Hf₂Si₂AsTe in #129, no spin
functional: r2SCAN meta-GGA
formation enthalpy: -0.7 eV per atom

barium nickel boride Ba₂Ni₉B₆ in #166
functional: DFT (PBE)
volumetric mass density: 6.80 g/cm3
energy relative to competing phases: 108 meV per atom
cohesive energy: 5.15 eV per atom
density of states at the Fermi level: 0.43 per eV per atom

cotunnite-type PbF₂
functional: r2SCAN+rVV10
volumetric mass density: 8.72 g/cm3
cohesive energy: 4.22 eV per atom
measured: density 8240 kg/m³ (orthorhombic, 298 K), cohesive energy 244.2 kcal/mol (PbCl2 type)

potassium barium tungsten oxide K₂Ba₄W₂O₁₁ in #1
functional: r2SCAN meta-GGA
bulk modulus: 61 GPa

lead oxide PbO in #62
functional: HSE06 hybrid DFT
calculated bandgap: 2.5 eV
measured: PbO (tetragonal, P4/nmm): band gap 1.9 eV (indirect)

scandium titanium sulfide ScTi₄S₄ in #8
functional: r2SCAN meta-GGA
volumetric mass density: 3.86 g/cm3
cohesive energy: 5.32 eV per atom
density of states at the Fermi level: 0.523 per eV per atom

Mn₂O₃(OH) in #26
functional: r2SCAN+U
maximum atomic magnetic moment μ_max: 3.30 μ_B
saturation magnetization: 0.00 T
FM stabilisation energy against the most favourable competing order: -19 meV per magnetic atom

intermetallic EuRh₂In in #63
functional: DFT (PBE)
volumetric mass density: 9.56 g/cm3
energy relative to competing phases: 128 meV per atom
cohesive energy: 4.30 eV per atom
density of states at the Fermi level: 1.54 per eV per atom

Al₂SiO₅ in #4
functional: r2SCAN0
calculated bandgap: 9.3 eV
measured: Al2SiO5 (Pnma): band gap 9.1 eV (single crystal, XPS valence edge plus core-level electron energy loss onset)

manganese iron oxide Mn₂FeO₆ in #3
functional: r2SCAN+U
formation enthalpy: -1.6 eV per atom

holmium platinum germanide HoPt₂Ge in #62
functional: DFT (PBE)
bulk modulus: 138 GPa

Mn₂OF₅ in #1
functional: r2SCAN+U
maximum atomic magnetic moment μ_max: 3.27 μ_B
saturation magnetization: 0.89 T
FM stabilisation energy against the most favourable competing order: 10 meV per magnetic atom

intermetallic CaLuIr₃Al in #187
functional: r2SCAN meta-GGA
total magnetic moment per atom: 0.0 μ_B/atom

NaNbV2O8 in Pnma
functional: r2SCAN+rVV10
total magnetic moment per atom: 0.0 μ_B/atom

HP-Bi2O3 in P31c, compare: structure
functional: DFT-LDA
calculated LDA band gap: 1.56 eV
measured: Bi2O3 (phase not stated): band gap 2.8 eV (300 K, direct)

radium iron fluoride RaFeF₅ in #4
functional: r2SCAN+U
maximum atomic magnetic moment μ_max: 4.04 μ_B
saturation magnetization: 0.00 T
FM stabilisation energy against the most favourable competing order: -28 meV per magnetic atom

yttrium indium arsenide Y₂InAs in #63
functional: r2SCAN meta-GGA
formation enthalpy: -1.2 eV per atom

Ca(O₂)₂ in #12
functional: r2SCAN+rVV10
formation enthalpy: -1.2 eV per atom

fergusonite LuNbO4 in C2/c
functional: HSE06 hybrid DFT
calculated bandgap: 5.3 eV

dolomite-type BaTi(BO3)2 in R-3
functional: r2SCAN meta-GGA
total magnetic moment per atom: 0.0 μ_B/atom

LiScTiO4 in Pmc21
functional: r2SCAN meta-GGA
mean atomic volume: 11 A^3/atom

Cs2HBr in R-3m
functional: DD-RSH-CAM with spin-orbit coupling
offset of the lowest direct gap above the band gap calculated with DD-RSH-CAM: 0.14 eV

intermetallic ScZn₂Sn in #123
functional: r2SCAN meta-GGA
mean atomic volume: 18 A^3/atom

EuGeSbO₆ in #149
functional: the Hubbard-I limit (on PBEsol, with multiplets scaled to measurement)
charge transfer energy ΔCT from the occupied bands to the 4f shell: 3.25 eV
Ln valence from DFT+Hubbard-I: 3